First-principles data

At the r2SCAN+D3(BJ) level, CO2 in R-3c shows a mass density of 1.750 g cm⁻³ and a mean nearest-neighbour distance of 1.160 angstrom. Experimentally, CO2 (dry ice, Pa-3) has a density of 1560 kg/m³.
According to MEAM (force field), CsCl-type FeAl (-2% strain applied along the [110] axis) has a volume of 12.4 Å^3/atom. Experiment gives unstrained FeAl (Pm-3m) a volume of 12.32 Å³/atom (diffraction).
According to PBEsol, half-Heusler TiPtGe in F-43m (-0.75% uniaxial strain along [110]) has a volume of 17.3 Å^3/atom.
According to r2SCAN, Nb8CuNi3Ag12 in R-3m has a mass density of 9.405 g cm⁻³, a mean nearest-neighbour distance of 2.722 angstrom, a cell length a of 10.53 angstrom, a c lattice constant of 12.57 angstrom and an average distance from the Ag site to the atoms in its nearest-neighbour shell of 2.763 angstrom.
At the LDA level, PdPt2NiGe2 in P3m1 (at 1.5 GPa) shows a calculated energy gap of 0.00 eV.
According to TPSS, ordered Ge0.125Si0.875 in P-4m2 has a calculated energy gap of 0.58 eV.
At the HSE06+D3 level, C6H2Cl2O4 in P21/c (ε_biax = +2% in the (001) plane) shows a calculated energy gap of 2.09 eV.
At the HSE06 level, Zn3SnHg2S6 in P1 (-1.2% strain applied along the [100] axis) shows a largest Sn–ligand distance in the first coordination shell of 2.912 angstrom and an average Poisson strain of 0.498 %.